Simulation summary

| Compound | Symmetry | System | experiment | Functional | Calculated band gap [eV] |
|---|---|---|---|---|---|
| F₆PdRa | #166 | - | - | HSE06 hybrid DFT | 4.4 |
| Al₂BiLaO₆ | #107 | - | - | GW (G0W0@HSE06) | 4.6 |
| ordered In₀.₅Al₀.₅N | #31 | - | In0.5Al0.5N (alloy, wurtzite, P63mc): optical gap 2.56 eV (film, sputtered on sapphire, degenerate n-type 10^20-10^21 cm-3, Burstein-Moss shifted) | RS-DDH | 2.4 |
| ordered Ga₀.₅Al₀.₅N | #160 | ε_biax = +2% in the (0001) plane | - | HSE06 hybrid DFT | 3.8 |
| LaPSeSr | #160 | ε_biax = +0.8% in the (0001) plane | - | revM06 | 3.0 |
| BiBr₆CsLi₂ | #148 | ε_biax = -0.5% in the (101̄0) plane | - | r2SCAN meta-GGA | 3.8 |
| Na2LiAgBe4Sb4 | C2/m | - | - | DFT-LDA | 0.4 |
| Hg₄PbTe₅ | #44 | - | - | evGW0@r²SCAN | 1.0 |
| CdPb₂S₅Sn₂ | #166 | (0001) in-plane biaxial strain of +1.5%, no out-of-plane cell relaxation | - | HSE06 hybrid DFT | 0.7 |
| AsBi₃Ga₄ | #160 | - | - | HSE06 hybrid DFT | 0.0 |
| Ag₂CdSiTe₄ | #121 | - | - | DD-RSH-CAM | 1.2 |
| FeRu₂V₅ | #65 | - | - | HSE06 hybrid DFT | 0.0 |
| ordered In₀.₇₅Al₀.₂₅P | #160 | using the In₃AlAs₄ cell parameters | In0.75Al0.25P (alloy, P63mc): band gap 2.05 eV (nanostructure, 300 K, cathodoluminescence) | GW (G0W0@r²SCAN) | 1.2 |
| KN₂Ta | #122 | - | KN2Ta (Pbca): band gap 2.5 eV (powder, diffuse reflectance) | HISS | 4.2 |
| Nb4Se3S | P-6m2 | - | - | HSE06 hybrid DFT | 0.0 |
| As₄Ge₃ | #227 | - | - | OFR2 | 0.0 |